DFT results

| Formula | Symmetry | Case | lab value | Functional | Remark | Result |
|---|---|---|---|---|---|---|
| Si₁₁Sn | Pmm2 | - | - | GGA-PBE | - | ΔE_f 0.05 eV per atom |
| GdNaO₆Ti₂ | I-42m | - | - | GGA-PBEsol | - | crystallographic density D_x 5.599 g/cm^3; mean NN distance 2.036 Å; a 5.322 Å; c lattice constant 7.790 Å; average distance from the Gd site to its 8 nearest neighbors 2.494 Å |
| PtSSe | - | freestanding sheet, -2% in-plane biaxial strain | - | PET-OMat-S (machine-learned potential) | - | ΔE vs. the undeformed cell 9.361 meV atom⁻¹; mean in-plane stress (σ_xx + σ_yy)/2 (negative in compression) -1.976 N/m |
| O₃ScTi | P3m1 | at a pressure of 5 GPa | - | r²SCAN | - | DOS near E_F (about ±0.2 eV) 0.404 states/eV per atom; spin polarization around the Fermi energy 100 %; maximum atom-resolved spin moment 0.886 Bohr magnetons |
| LiPbAs | P42/mmc | - | - | LDA | - | calculated bandgap energy 0.00 eV |
| RbZn2BO3H2 | R32 | on the lattice of RbZn2BO3F2 | - | HSE06@PBE | - | calculated min. direct gap 5.714 eV |
| ordered Sc₀.₅Ga₀.₅N | P2/m | - | - | r²SCAN | - | m_h* (harmonic average over directions) 0.548 m0 |
| O₆Pb₂SnTi | Pmm2 | - | - | MACE-MPA-0 (machine-learned potential) | - | average volume per atom 13.7 Å3/atom |
| GaInSeTe | P-6m2 | under biaxial strain of +0.5% in the (0001) plane | - | PBE+D3(BJ) | doubtful: differences from other cells or methods may come from unequal k-meshes, smearings or other settings | minimum optical phonon frequency ω_min at the Γ point (imaginary modes negative) 18.19 cm⁻¹ |
| ReSSe | P-6m2 | - | - | PBE+D3(BJ) | - | DOS near E_F (about ±0.2 eV) 0.849 states/eV per atom; arithmetic mean of the Voigt and Reuss shear moduli 30.07 GPa; Hill-averaged Young's modulus 70.64 GPa; elastic constant C11 82.54 GPa; elastic constant C12 -6.73 GPa; elastic constant C13 26.63 GPa |
| InScN2 | P3m1 | - | - | GGA-PBEsol | - | ΔE_f -0.88 eV per atom |
| ordered InP₀.₇₅As₀.₂₅ | Cm | - | - | PET-OMat-S (machine-learned potential) | - | minimum optical phonon frequency ω_min at the Γ point (imaginary modes negative) 47.12 cm⁻¹ |
| 24R-zinc sulfide | - | - | a = 3.82, c = 65.52 Å (21R, hexagonal axes); ZnS (hexagonal, P63mc): density 4.087 g/cm³ (298 K) | GGA-PBE | - | a 3.844 Å; c lattice constant 75.40 Å; crystallographic density D_x 4.024 g/cm^3; mean NN distance 2.354 Å |
| Ba2ZrSnO6 | P4/mmm | -2% uniaxial strain along [001] | unstrained BaZr0.5Sn0.5O3 (alloy, Pm-3m): band gap 4.2 eV (UV-vis diffuse reflectance at room temperature) | GGA-PBEsol | - | calculated bandgap energy 2.50 eV |
| AuGaSb₂Te₅ | P-3m1 | P-3m1 site ordering, fraction of unlike pairs = 0% | - | rVV10 | - | DOS near E_F (about ±0.4 eV) 0.483 states/eV per atom; relative energy vs. P3m1 ordering 3.877 meV atom⁻¹ |
| PbGeP2 | P3m1 | - | - | RPBE+D3 | doubtful: the gap is so narrow that the bands may be inverted | m_h* (harmonic average over directions) 0.447 m0 |